{"formula": "NaCl-type CdSe", "experiment": "CdSe (P63mc): volume 28.05 Å³/atom (diffraction)", "xc": "DFT-r2SCAN", "atomic volume [A^3/atom]": 23}
{"formula": "VNi2Si2", "sg": "I4/mmm", "xc": "PET-OMat-S (machine-learned potential)", "atomic volume [A^3/atom]": 12}
{"formula": "B2SiGe3P2", "sg": "C2", "xc": "DFT-r2SCAN", "atomic volume [A^3/atom]": 16}
{"formula": "YTlSSe", "sg": "P6̄m2, hexagonal", "case": "-2.4% strain applied along the [0001] axis", "xc": "WC", "atomic volume [A^3/atom]": 26}
{"formula": "Hf₃TaO", "sg": "Pm3̄m, cubic", "case": "+1.5% strain applied along the [110] axis", "xc": "r2SCAN+SOC", "atomic volume [A^3/atom]": 18}
{"formula": "In₄GeS₃", "sg": "I4/mmm, tetragonal", "case": "+2% strain applied along the [100] axis", "xc": "HSE12", "atomic volume [A^3/atom]": 22}
{"formula": "MgYCuZn", "sg": "F4̄3m, cubic", "xc": "PET-MAD-S 1.6 (machine-learned potential)", "atomic volume [A^3/atom]": 19}
{"formula": "ZrTiPt", "sg": "P4/nmm, tetragonal", "xc": "PET-OMat-S (machine-learned potential)", "atomic volume [A^3/atom]": 18}
{"formula": "Rh₂PdGa", "sg": "I4/mmm, tetragonal", "xc": "PET-MAD-S 1.6 (machine-learned potential)", "atomic volume [A^3/atom]": 14}
{"formula": "B₂PAs", "sg": "P4̄m2, tetragonal", "case": "at p = 16 GPa", "xc": "DFT-HSE06", "atomic volume [A^3/atom]": 12}
{"formula": "BaLaZn₃In", "sg": "P3m1, trigonal", "xc": "HSE03", "atomic volume [A^3/atom]": 28}
{"formula": "Ta₂VCo", "sg": "Immm, orthorhombic", "xc": "DFT-PBEsol", "atomic volume [A^3/atom]": 14}
{"formula": "LiPdAu₆", "sg": "I4/mmm, tetragonal", "xc": "TM", "atomic volume [A^3/atom]": 16}
{"formula": "WIr3", "sg": "Pm-3m", "experiment": "WIr3 (P63/mmc): volume 14.35 Å³/atom (diffraction)", "xc": "DFT-HSE06", "atomic volume [A^3/atom]": 14}
{"formula": "Cs2Pt3Te4", "sg": "Fmmm", "xc": "DFT-PBEsol", "atomic volume [A^3/atom]": 33}
{"formula": "NaLi₅", "sg": "P6̄2m, hexagonal", "xc": "DFT-r2SCAN", "atomic volume [A^3/atom]": 24}
{"formula": "Zr₂ZnIn", "sg": "P4/mmm, tetragonal", "xc": "PET-OMAD-S (machine-learned potential)", "atomic volume [A^3/atom]": 19}
{"formula": "ordered Mg₀.₅Cd₀.₅GeP₁.₅As₀.₅", "sg": "P1, triclinic", "case": "+1.5% strain applied along the [010] axis", "xc": "PET-OMAD-S (machine-learned potential)", "atomic volume [A^3/atom]": 23}
{"formula": "K₂SnF₆", "sg": "P3̄1m, trigonal", "xc": "PET-MAD-S 1.6 (machine-learned potential)", "atomic volume [A^3/atom]": 18}
{"formula": "W₂Co₃Cu", "sg": "R3̄m, rhombohedral", "xc": "DFT-PBEsol", "atomic volume [A^3/atom]": 12}
{"formula": "BaHfIrAl", "sg": "F4̄3m, cubic", "xc": "SCAN", "atomic volume [A^3/atom]": 20}
{"formula": "VFe2Ga", "sg": "Fm-3m", "xc": "MACE-MPA-0 (machine-learned potential)", "atomic volume [A^3/atom]": 12}
{"formula": "Ag₂ZnCl₄", "sg": "I4̄, tetragonal", "xc": "SevenNet-0 (machine-learned potential)", "atomic volume [A^3/atom]": 28}
{"formula": "YCu₆Sb", "sg": "P4/mmm, tetragonal", "xc": "DFT-HSE06", "atomic volume [A^3/atom]": 16}